Computed values

DFT (PBEsol) gives Ti3Co3Ge2Si (P-6) (+0.75% biaxial strain in the (10-10) plane) a volume of 13.2 Å³ per atom.
Stillinger-Weber (force field) gives Cd4SSeTe2 (Pm) (0.5 GPa) a volume of 29.6 Å³ per atom.
DFT (PBEsol) gives ordered SnSe0.25Te0.75 (P4/mmm) ((001)-plane biaxial strain: -1.5%) a volume of 29.0 Å³ per atom.
DFT (LDA) predicts that PtCu2 (C2/m) has a volume of 12.3 Å³ per atom.
PET-MAD-S 1.6+D3(BJ) (machine-learned potential) predicts that niobium phosphide (I4_1md) ((100)-plane biaxial strain: -1.5%) has a volume of 15.4 Å³ per atom.
DFT (PBEsol) predicts that Pt5NiGe3Si (Amm2) (-1% uniaxial strain parallel to [100]) has a volume of 15.2 Å³ per atom.
DFT (PBEsol) gives 4H-silicon carbide ((0001)-plane biaxial strain: +1.6%) a volume of 10.6 Å³ per atom. In the lab, unstrained SiC (51-layer polytype, R3m) shows a volume of 10.34 Å³/atom (diffraction).
DFT (PBEsol) gives Pb7S5Te2 (C2/m) (+1.5% uniaxial strain parallel to [010]) a volume of 27.9 Å³ per atom.
PET-OMAD-S+D3(BJ) (machine-learned potential) predicts that NaLaZr2O6 (P4/mmm) (9 GPa) has a volume of 13.0 Å³ per atom.
PET-MAD-S 1.6 (machine-learned potential) predicts that Ti4PdPt3Si4 (P-43m) has a volume of 16.7 Å³ per atom.
PBE+U predicts that Eu3Ni2In7 (Cmmm) has a volume of 25.9 Å³ per atom.
DFT (PBE) gives Pb3Sn2Se2Te3 (I4mm) a volume of 32.7 Å³ per atom.
rigid-ion Morse (force field) predicts that ordered Mg0.5Zn0.5O (Ama2) has a volume of 12.4 Å³ per atom.
PET-OMAD-S (machine-learned potential) gives hcp titanium a volume of 16.7 Å³ per atom. Experimentally, it has a volume of 17.64 Å³/atom (diffraction).
DFT (PBEsol) predicts that CSi7 (Amm2) (-0.5% uniaxial strain parallel to [010]) has a volume of 17.3 Å³ per atom.
CHGNet 0.3.0 (machine-learned potential) predicts that Co4InTl (P-6m2) (2 GPa) has a volume of 14.5 Å³ per atom.